DFT results

## CdZn4Se4Te (Imm2)
hybrid DFT (HSE06) results
calculated bandgap energy: 1.59 eV

## TaW3Ni2 (Fmm2)
DFT (r2SCAN) results
calculated bandgap energy: 0.00 eV

## CrGe2 (P6222), on the lattice of CrSi2
hybrid DFT (HSE06) results
calculated bandgap energy: 1.29 eV

## CaSnS2 (P4/mmm), -1.5% biaxial strain in the (001) plane
hybrid DFT (HSE06) results
calculated bandgap energy: 0.00 eV

## PdCu (P4/mmm), with the lattice vectors of AuCu
hybrid DFT (HSE06) results
calculated bandgap energy: 0.00 eV
measured: unstrained PdCu (Pm-3m): band gap 0 eV (metallic, no gap)

## antimony selenoiodide (SbSeI) (P6_3mc)
r2SCANh results
calculated bandgap energy: 1.67 eV
measured: SbSeI (Pnma): band gap 1.7 eV (powder, diffuse reflectance)

## wurtzite InP (P63mc), -3% biaxial strain in the (10-10) plane
evGW0@PBEsol results
calculated bandgap energy: 1.39 eV
measured: InP (P63mc): band gap 1.42 eV (nanostructure, 300 K, photoluminescence)

## LiTaRuGe (F-43m)
PBEsol+DMFT results
calculated bandgap energy: 0.74 eV

## BeCd3Se4 (P-43m)
hybrid DFT (HSE06) results
calculated bandgap energy: 2.09 eV

## RbKSeS (P3m1)
PBE0 results
calculated bandgap energy: 2.79 eV

## NaSr2SbO (P4/mmm)
DFT (LDA) results
calculated bandgap energy: 0.36 eV

## CsZn2BO3Cl2 (R32)
hybrid DFT (HSE06) results
calculated bandgap energy: 5.57 eV

## B2 TiCo (Pm-3m), +4.5% shear strain between [001] and [110]
r2SCAN+SOC results
calculated bandgap energy: 0.00 eV
measured: unstrained TiCo (Pm-3m): band gap 0 eV (a metal, no gap)

## half-Heusler lithium zinc arsenide (F-43m), 6 GPa
PBEsol+D3(BJ) results
calculated bandgap energy: 1.03 eV
measured: LiZnAs (F-43m) at ambient pressure: band gap 1.51 eV (300 K, optical absorption edge)

## Sc3Hf2AlRh6 (Immm)
hybrid DFT (HSE06) results
calculated bandgap energy: 0.00 eV

## NiAs-type MgSe (P63/mmc)
DFT (PBEsol) results
calculated bandgap energy: 2.37 eV
measured: MgSe (zinc blende, F-43m): band gap 4.05 eV (300 K)

## Cu2HfP2 (P-3m1), 2 GPa
HSE12s results
calculated bandgap energy: 0.00 eV

## HgCd2S2Te (P3m1), with the lattice vectors of HgZn2S2Te
DFT (PBEsol) results
calculated bandgap energy: 0.00 eV

## InB3N3P (R3m)
evGW@r2SCAN results
calculated bandgap energy: 1.36 eV

## Ga3Al2As4Sb (R3m)
hybrid DFT (HSE06) results
calculated bandgap energy: 0.64 eV

## K5ClI4 (Immm)
mBJ results
calculated bandgap energy: 6.02 eV

## Nb5Ta (C2/m)
hybrid DFT (HSE06) results
calculated bandgap energy: 0.00 eV

## ScAg2Ga2 (I4/mmm)
AM05 results
calculated bandgap energy: 0.00 eV

## NbRh3Ga2 (P4/mmm), with the lattice vectors of VRh3Ga2
hybrid DFT (HSE06) results
calculated bandgap energy: 0.00 eV